First-principles data

According to LDA, the strontium manganese sulfide SrMnS₃ [No. 186] has a magnetization M of 0.58 Bohr magnetons per atom.
At the PBE level, the titanium vanadium niobium oxide TiV₂NbO₈ [No. 35] shows an atomic volume of 10.7 A^3/atom.
According to LDA, a 2D sheet of Cd₂SnGeS₄ (with the lattice vectors of Pb₂SnGeS₄) has a nearest-neighbor distance averaged over all atoms of 2.530 Å, a distance between the outermost atomic planes of 7.962 Å and an average Cd-site bond length (5 nearest neighbors) of 2.785 Å.
At the PBE level, SnGe [Pmm2] (-3% uniaxial strain along [010]) shows a lattice parameter a of 4.396 Å, a b-axis length of 4.259 Å, a lattice parameter c of 12.59 Å, a calculated density of 5.393 g/cm^3, a nearest-neighbor distance averaged over all atoms of 2.642 Å and a minimum first-shell coordination distance d_min of Sn of 2.660 Å.
According to SevenNet-0 (machine-learned potential), ZrSiC₂ [No. 8] has a lowest zone-center optical phonon frequency (negative if imaginary) of 71.70 cm-1.
At the PBEsol level, the Co-Ni compound CoNi₂ [No. 225] (remark: doubtful: the average over energy may be far from the value at the Fermi level itself, and can even change the other way) shows a D(E) averaged from about 0.2 eV below to about 0.2 eV above E_F of 1.778 states/eV per atom.
At the EAM (force field) level, the W-Mo compound WMo₅ [No. 10] shows an atomic volume of 15.7 A^3/atom.
At the PBEsol level, Pt₂Co₂SiGe₃ [No. 6] shows an atomic volume of 14.1 A^3/atom.
According to PBEsol, a 2D sheet of zirconium diselenide (ZrSe₂) has an IP of 5.53 eV.
At the PBE level, Pb₂Zn₂TeSe₃ [No. 42] (remark: without LO-TO splitting) shows a maximum zone-center phonon frequency (no LO-TO splitting) of 184 cm-1.
At the HSE06@PBE level, a 2D sheet of MoSeTe (in-plane ε_xx = ε_yy = +2.4%) shows a calculated VBM–CBM gap of 1.44 eV.
According to PET-OMat-S (machine-learned potential), the cadmium lead selenide CdPbSe₂ [No. 123] has an incompressibility of 48 GPa.
At the PBEsol level, Ga₄Al₃PAs₆ [No. 160] (pressurized to 1.5 GPa) shows an atomic volume of 22.0 A^3/atom.
At the PET-OMat-S (machine-learned potential) level, stishovite (SiO2) [P42/mnm] shows an incompressibility of 266 GPa. In experiments on it, the bulk modulus is 316 GPa (stishovite).
At the PBE level, In₂GeSnO₇ [No. 8] shows a m_e* of 0.22 m₀.
At the PBEsol level, the scandium zinc indium oxide ScZnInO₄ [No. 160] shows an ε_s of 13.6.
At the PBEsol level, the sodium niobium sulfide NaNbS₂ [No. 194] (+3% (11-20) biaxial strain, out-of-plane dimension fixed) shows an E(ε) − E(0) of 17.69 meV/atom and a mean in-plane stress σ_∥ (positive = tensile) of 5.068 GPa.
At the r2SCAN level, Mg4Cu3O7 [R-3m] shows a calculated density of 5.122 g/cm^3, a nearest-neighbor distance averaged over all atoms of 2.091 Å, a lattice parameter a of 2.973 Å, a lattice parameter c of 50.79 Å and an average Cu-site bond length (6 nearest neighbors) of 2.103 Å.
According to PBEsol, the Rh-Co compound RhCo [No. 166] has an atomic volume of 12.3 A^3/atom.
At the GLLB-SC level, ZnCdSSe [No. 6] ([010] axis strained uniaxially by +1%) shows a m_e* of 0.14 m₀.
According to HSE06@PBE, chlorargyrite (silver(I) chloride) (-1% biaxial strain parallel to (111)) has a calculated minimum direct energy gap of 4.147 eV. Experiment gives unstrained AgCl (Fm-3m) a smallest direct gap of 5.1 eV (roughly, at an unstated temperature, from the absorption edge).
At the PBE+U level, the sodium magnesium manganese fluoride Na₂MgMnF₇ [No. 74] shows a formation energy per atom of -3.18 eV atom⁻¹.
At the PBEsol level, K₂Sb₄S₇ [No. 15] shows a calculated VBM–CBM gap of 1.11 eV.
According to LDA, GeSi3O8 [C2] (+0.8% biaxial strain in the (001) plane) has a hole conductivity effective mass (directional harmonic mean) of 2.354 m₀, an E(ε) − E(0) of 0.155 meV/atom and a mean in-plane stress σ_∥ (positive = tensile) of 0.397 GPa.
According to SCAN, a 2D sheet of diindium tritelluride (In₂Te₃) (with the lattice vectors of Sb₂Te₃) has an electron affinity (EA) of 4.01 eV.
According to PET-MAD-S 1.6 (machine-learned potential), a 2D sheet of WSSe (in-plane ε_xx = ε_yy = +0.8%) (remark: without LO-TO splitting) has a maximum zone-center phonon frequency (no LO-TO splitting) of 404 cm-1.
At the r2SCAN+D3(BJ) level, Ag₂ZnSiSe₄ [No. 5] (C2 atomic arrangement) shows a calculated VBM–CBM gap of 0.16 eV.
At the PBE+D3(BJ) level, 3R-tungsten disulphide [No. 160] ([11-20] axis strained uniaxially by +1.6%) shows a strain averaged over the two transverse directions of -0.332 %.
According to r2SCAN, Cs2NaYCl6 [Fm-3m] has an atomic volume of 30.9 A^3/atom. When it is measured, the volume is 30.97 Å³/atom (diffraction).
At the r2SCAN level, VNbCN [No. 156] (+3% biaxial strain parallel to (0001)) shows a calculated VBM–CBM gap of 0.00 eV.
At the GFN1-xTB (tight binding) level, Al4PAs3 [Amm2] (-2.4% biaxial strain in the (001) plane, other dimensions held) shows an E(ε) − E(0) of 12.42 meV/atom and a mean in-plane stress σ_∥ (positive = tensile) of -4.092 GPa.
According to PBEsol, CdMnSeTe [No. 160] ([0001] axis strained uniaxially by -1%) (remark: not the ground state) has a strain averaged over the two transverse directions of 0.292 %.